Calculated properties

Calculations on tetragonal HfRu₄Zn₂Ge [P4/mmm] with HSE06 hybrid DFT yield a cell volume per atom of 14.2 Å3/atom.

Measurements on MgTa2O6 (P42/mnm) find a volume of 11.38 Å³/atom (diffraction). Calculations on trirutile magnesium tantalate with HSE06 hybrid DFT yield a cell volume per atom of 11.4 Å3/atom.

Calculations on orthorhombic Nb₄CN₃ [Amm2] with DFT (PBEsol) yield a cell volume per atom of 10.8 Å3/atom.

With r2SCAN+D3(BJ)-ATM, we obtain for orthorhombic AuSbS₂ [Pnma] a cell volume per atom of 23.3 Å3/atom.

With rVV10, we obtain for rhombohedral Hf₂NbSe₆ [R3̄] a cell volume per atom of 24.6 Å3/atom.

With WC, we obtain for Mg2SeTe [R3m] a cell volume per atom of 30.3 Å3/atom.

Calculations on Ti2Bi5Se12 [C2/m] with BEEF-vdW yield a cell volume per atom of 28.8 Å3/atom.

Calculations on SrZn2Ge2 [C2/m] with DFT (PBEsol) yield a cell volume per atom of 19.8 Å3/atom.

Calculations on Rb2LiZrOF5 [I4mm] with SevenNet-l3i5 (machine-learned potential) yield a cell volume per atom of 16.3 Å3/atom.

Experimentally, SnO (P4/nmm) has a volume of 17.46 Å³/atom (diffraction). Calculations on orthorhombic tin monoxide (SnO) [Pmn2₁] with DFT-LDA yield a cell volume per atom of 17.3 Å3/atom.

With HSE06 hybrid DFT, we obtain for Ta8Ga [I4/mmm] a cell volume per atom of 17.8 Å3/atom.

With PET-OMAD-S (machine-learned potential), we obtain for cubic PdIn₂ [Fm3̄m] a cell volume per atom of 21.4 Å3/atom.

With r2SCAN+D3(BJ), we obtain for monoclinic SnPtS₂Te₂ [P2/m] (-3.6% uniaxial strain along [100]) a cell volume per atom of 25.1 Å3/atom.

Calculations on cubic Ca₂RuH₆ [Fm3̄m] with DFT-LDA yield a cell volume per atom of 9.7 Å3/atom.

With PET-OMAD-S+D3(BJ) (machine-learned potential), we obtain for tetragonal SrHfO3 [I4/mcm] (+3% biaxial strain in the (001) plane) a cell volume per atom of 13.8 Å3/atom.

Calculations on monoclinic SnPbSi₂O₈ [P2/m] with PET-OMAD-S+D3(BJ) (machine-learned potential) yield a cell volume per atom of 10.2 Å3/atom.